First-principles data

* PtPdZrSiGe [C222, #21], m/n superlattice, m = 1, n = 1: TPSS (remark: doubtful: it includes the strain energy of another functional's geometry) E_f -0.71 eV/atom
* InNb [R-3m, #166]: r2SCAN+SOC computed energy band gap 0.00 eV
* RhIrSi2 [P21/m, #11], m/n superlattice, m = 1, n = 1: PET-OMat-S (machine-learned potential) V/N 14.2 Å^3/atom
* tungsten diboride [R-3m, #166]: PET-OMAD-S (machine-learned potential) E_f -0.38 eV/atom
* Cu2Ir2RuAgNb2 [Pmmm, #47], m/n superlattice, m = 1, n = 1: DFT-r2SCAN E_f -0.11 eV/atom
* ordered Ta0.5Nb0.5Pd [Pccm, #49], m/n superlattice, m = 2, n = 2: PET-MAD-S 1.6 (machine-learned potential) polycrystalline shear modulus in the Voigt-Reuss-Hill approximation 46.02 GPa, E_Hill 127.6 GPa, Poisson's ratio (Voigt–Reuss–Hill average) 0.386, longitudinal wave speed cL in a polycrystal 4.495 km s⁻¹, polycrystalline transverse sound velocity 1.937 km s⁻¹, ΘD (elastic) 256.1 K
* Al2IrCo [P4/mmm, #123], m/n superlattice, m = 1, n = 1: AM05 magnetic moment per atom 0.04 μB/atom
* Rb2Sn2AsBi [P3m1]: AM05 strong-absorption edge at α = 10 × 10⁴ cm⁻¹ 1.213 eV, reflectance R at λ = 589 nm 40.51 %, n(589 nm) 3.675, absorption index k at 589 nm 1.689, n(193 nm) 0.765, absorption index k at 193 nm 1.656
* PdTeS [P212121]: DFT-r2SCAN (remark: doubtful: it includes the strain energy of another functional's geometry) E_f -0.32 eV/atom
* MnWO4 [Cmcm, #63]: DFT-r2SCAN (remark: not the ground state; doubtful) directionally averaged hole effective mass (harmonic mean) 3.756 m_0
* GaHg3Sr2Ba2 [Pm, #6], m/n superlattice, m = 2, n = 2: rMS-RPBEl (remark: doubtful: it includes the strain energy of another functional's geometry) E_f -0.48 eV/atom
* CuGeAsS [R3m, #160]: RPA@r2SCAN E_f -0.29 eV/atom
* Al4YGd [F-43m, #216], m/n superlattice, m = 1, n = 1: DFT-r2SCAN magnetic moment per atom 1.30 μB/atom
* Tl6Zr [Fm-3m, #225]: DFT (LDA) computed energy band gap 0.00 eV
* ordered Hf0.5Ti0.5Fe4Zn [P-4m2, #115], m/n superlattice, m = 2, n = 2: DFT-PBEsol (remark: doubtful) density of electronic states g(E) within roughly 0.4 eV on either side of the Fermi level 0.817 states/eV per atom, spin polarisation near the Fermi level -2.17 %, highest spin moment of any atom 1.599 Bohr magnetons
* Sr2MgH6 [P-3m1]: DFT-HSE06 unit cell dimension a 5.467 Å, c-axis length 4.189 Å, theoretical density 3.149 g cm⁻³, avg. NN distance rNN 2.081 Å, average distance between Sr and its 12 nearest neighbours 2.651 Å [measured: a = 5.561, c = 4.171 Å (293 K, powder diffraction)]